Calculated properties

Formula; Space group; Case; Theory; Remark; Result; measured
AlGaIn6N6As2; Cm; -; SCAN; doubtful: it includes the strain energy of another functional's geometry; formation energy per atom -0.15 eV/atom; -
rock salt hafnium nitride; -; -; DFT-LDA; -; "Voigt-Reuss-Hill Poisson ratio ν_VRH 0.256; longitudinal acoustic velocity (polycrystalline average) 6.130 km/s; aggregate shear-wave velocity V_S 3.509 km/s; θ_D^el 519.5 K"; Poisson's ratio = 0.28 (sound velocity), Debye temperature = 291 K (NaCl type, 298 K, diffraction, X-ray Debye-Waller factors)
La4Sn3PbO4; I4mm, tetragonal; -; rev-vdW-DF2; -; enthalpy of mixing ΔH_mix from the P4/nmm end members LaSnO and LaPbO 1.777 meV/atom; -
TaRhCuGa; F-43m, cubic; neutral Ga antisite on the Cu site (Ga_{Cu}), 32-atom cell, from the pure elements; r²SCAN; -; E_form 0.53 eV; -
MnPd9Au2; P4/mmm, tetragonal; Cd replacing Au (Cd_{Au}), 1 in 8; r²SCAN; -; "density of states within about 0.4 eV of the Fermi energy 0.875 states/eV per atom; electron spin polarization in an energy window around E_F -14.92 %; total magnetic moment per cell 25.1 μB; maximum local spin moment 4.271 μB"; -
NaLiCO3; P63/mmc; -; BLYP; doubtful; orientationally averaged effective hole mass (harmonic average) 1.928 m_e; -
Mn3Cr2Fe3Co3Si5; R3m, rhombohedral; -; PBEsol+DMFT; -; "maximum dynamically screened moment of a d shell in the paramagnetic state 2.671 μB; highest instantaneous on-site magnetic moment of the d electrons 3.024 μB"; -
ScZrZn2; P4/mmm, tetragonal; -; BLYP; -; "density of states within about 0.2 eV of the Fermi energy 0.926 states/eV per atom; Fermi-surface average of v_F 2.133 10⁵ m/s"; -
Fe3Co5Pd2; P3m1, trigonal; Cu replacing Fe (Cu_{Fe}) (site 2 of 3), 11.1% Cu; r²SCAN; -; "density of states within about 0.4 eV of the Fermi energy 0.905 states/eV per atom; electron spin polarization in an energy window around E_F -70.64 %; total magnetic moment per cell 51.02 μB; maximum local spin moment 2.975 μB"; -
Ti2FePd9; P4/mmm; Hf substituting for Ti, 1 in 8; PET-OMat-S (machine-learned potential); -; ΔE_sub -0.88 eV; -
TaCr3Al2C2; P3m1, trigonal; -; r²SCAN; -; "lattice parameter along the a axis 2.904 Å; c-axis length 12.94 Å"; -
Tl2ZnSnSe4 (1 0 0) surface; I-42m, tetragonal; 12.0 Å film; HSE; -; CBM depth below vacuum 4.85 eV; -
CsSrSbBr6; P312; -; vdW-DF-cx; -; "computed width of the largest electronic gap close to E_F 3.227 eV; computed gap between the highest occupied and lowest unoccupied levels 3.227 eV"; -
HfTiNi2Ge4; P4mm, tetragonal; neutral Ni antisite on the Hf site (Ni_{Hf}), 32-atom cell; PBEsol+DMFT; -; "maximum dynamically screened moment of a d shell in the paramagnetic state 0.130 μB; highest instantaneous on-site magnetic moment of the d electrons 1.627 μB"; -
Mg2AuAg (1 1 0) surface; Fm-3m, cubic; 4.6 Å film; HSE; -; computed energy band gap 0.00 eV; -
Ba6RhPd; C2/m, monoclinic; -; TM; -; density of states within about 0.4 eV of the Fermi energy 0.815 states/eV per atom; -
Pd6ZnIn5; C2/m, monoclinic; Co replacing Pd (Co_{Pd}) (next to 7 In, 6 Pd and 1 Zn), 1 in 12; HISS; doubtful; total magnetic moment per cell 1.962 μB; -
PuAl3; Pm-3m; neutral Pu-on-Al antisite, 32-atom cell, Pu-rich; r²SCAN; "not the ground state; doubtful: it includes the strain energy of another functional's geometry"; E_form -0.54 eV; -
ordered Mo2.5W0.5Si; P-4m2, tetragonal; -; PET-OMat-S (machine-learned potential); -; "G_VRH 135.4 GPa; modulus of elasticity (Hill average) 343.9 GPa; maximum zone-centre phonon frequency ω_max of the modelled cell 328.6 cm^-1; enthalpy of mixing ΔH_mix from the Pm-3n end members Mo3Si and W3Si 0.007 meV/atom; Voigt-Reuss-Hill Poisson ratio ν_VRH 0.270; longitudinal acoustic velocity (polycrystalline average) 6.530 km/s"; -
Ba2MgZn3Ga4; P-4m2; neutral Ba interstitial, 30-atom cell, from the pure elements; OFR2; doubtful: it includes the strain energy of another functional's geometry; E_form 2.63 eV; -
Sr2MgS3; P-3m1, trigonal; -; r2SCAN+D3(BJ); -; orientationally averaged effective hole mass (harmonic average) 0.550 m_e; -
HfNb2Ir9; P-3m1, trigonal; -; HSE; -; bulk modulus 341 GPa; -
ordered Mg0.5Hg0.5Se; Pmn2_1, orthorhombic; neutral Se vacancy defect (Vac_{Se}) (next to 3 Hg and 1 Mg), 32-atom cell, from the pure elements; GGA-PBEsol; -; E_form 1.87 eV; -
ordered Mg0.75Zn0.25Ga; Immm, orthorhombic; -; HSE; -; density of states within about 0.2 eV of the Fermi energy 0.302 states/eV per atom; -
LiN3; R-3m; -; GGA-PBEsol; -; formation energy per atom -0.23 eV/atom; LiN3 (C2/m): formation enthalpy = 0.028 eV/atom (298 K)
MgZnSnO4; Imma, orthorhombic; -; AM05; -; electron band mass 0.28 m_e; -
minium (lead(II,IV) oxide); -; -; DFT-LDA; -; "computed width of the largest electronic gap close to E_F 1.139 eV; computed gap between the highest occupied and lowest unoccupied levels 1.139 eV"; band gap = 2.25 eV (red lead)
Cu6InSn; P-6m2, hexagonal; -; BEEF-vdW; doubtful: it includes the strain energy of another functional's geometry; formation energy per atom 0.03 eV/atom; -
MgZn3S3Te; Pm, monoclinic; Li replacing Zn (Li_{Zn}) (site 3 of 3), 16.7% Li; GGA-PBEsol; doubtful; "total magnetic moment per cell 0.250 μB; maximum local spin moment 0.060 μB"; -
NbSn (0 0 1) surface; Cmcm, orthorhombic; 17.7 Å film; MS-PBEl; -; WF 3.70 eV; -
zinc blende beryllium sulfide; F-43m, cubic; -; r²SCAN; -; volume per atom 14.4 A^3/atom; -
Pd2AuBi; Fm-3m, cubic; -; r²SCAN; -; "lattice parameter along the a axis 6.630 Å; density 14.10 g/cc; mean distance to the closest neighbouring atom 2.871 Å; closest atom–atom distance 2.871 Å"; -